First-principles data

NaPbSeCl in R3m by DD-r²SCANH => calculated lowest direct band-gap energy E_dir 3.246 eV
AlSiO3 in P-31m by vdW-DF-cx => calculated lowest direct band-gap energy E_dir 5.620 eV
ZnHfO3 in R3c, +1.5% [1-100] uniaxial strain by r2SCAN meta-GGA => calculated lowest direct band-gap energy E_dir 4.161 eV
BaSrS2O6 in R-3, cell parameters taken from BaSrSe2O6 by DFT (PBEsol) => calculated lowest direct band-gap energy E_dir 4.501 eV
Na2GeN2 in I4/mmm, +1.5% biaxial strain in the (100) plane, other dimensions held by GLLB-SC => calculated lowest direct band-gap energy E_dir 2.170 eV
ZnTiO3 in Cmc21, +3% [010] uniaxial strain by HSE06 hybrid DFT => calculated lowest direct band-gap energy E_dir 3.880 eV [observed: unstrained ZnTiO3 (R-3): band gap 3.1 eV]
MgGa2Se4 in I-4 by DFT (PBEsol) => calculated lowest direct band-gap energy E_dir 1.872 eV [observed: band gap 2.96 eV (defect chalcopyrite-like, tetragonal, powder, 300 K, UV-Vis-NIR diffuse reflectance)]
2H-SiC by rev-vdW-DF2 => calculated lowest direct band-gap energy E_dir 3.977 eV [observed: SiC (cubic, F-43m): smallest direct gap 6.0 eV (300 K)]
Na3TaSSe3 in R3m by DD-r²SCANH => calculated lowest direct band-gap energy E_dir 5.847 eV
BaSrTe2 in P4/mmm, +2% [001] uniaxial strain, lateral dimensions fixed by DFT-LDA => calculated lowest direct band-gap energy E_dir 1.574 eV
Li2YAlSeS3 in Pm, cell parameters taken from Li2YScSeS3 by evGW0@r²SCAN => calculated lowest direct band-gap energy E_dir 3.121 eV
RbBaCO3F in P-6m2 by vdW-DF3-opt2 => calculated lowest direct band-gap energy E_dir 3.662 eV
Al6P5Sb in P3m1 by TPSS => calculated lowest direct band-gap energy E_dir 0.546 eV
K2TaBiO6 in Fm-3m by r2SCAN meta-GGA => calculated lowest direct band-gap energy E_dir 1.172 eV
NaKCd2As2 in P4mm by HSEsol => calculated lowest direct band-gap energy E_dir 0.506 eV
LuTaN2O in Ima2 by HSE06 hybrid DFT => calculated lowest direct band-gap energy E_dir 2.402 eV
LaScIn2O6 in R-3, cell parameters taken from LaAlIn2O6 by optPBE-vdW => calculated lowest direct band-gap energy E_dir 3.004 eV
NaSr2InI2Br4 in P1, at 2 GPa by DD-r²SCANH => calculated lowest direct band-gap energy E_dir 4.951 eV
ferroelectric LiTaO3 in R3c, (10-10) plane strained biaxially by +1.6%, remaining dimensions unchanged by SCAN0 => calculated lowest direct band-gap energy E_dir 6.288 eV [observed: unstrained LiTaO3 (R3c): smallest direct gap 4.9 eV (298 K)]
NaAlPH in P63mc by DFT-LDA => calculated lowest direct band-gap energy E_dir 2.832 eV
Cu2CdTiS2Te2 in Fmm2, 2 GPa by HSE12s => calculated lowest direct band-gap energy E_dir 1.198 eV
Cu2ZnCl4 in I-42m by HSE06 hybrid DFT => calculated lowest direct band-gap energy E_dir 3.176 eV
RbCdTlCl6 in P312, cell parameters taken from CsCdTlCl6 by DSH => calculated lowest direct band-gap energy E_dir 5.848 eV
SrCdAsI in R-3m, +1% (0001) biaxial strain by CAM-B3LYP (remark: doubtful: the k-mesh, or the interpolation on it, may be too coarse) => calculated lowest direct band-gap energy E_dir 4.263 eV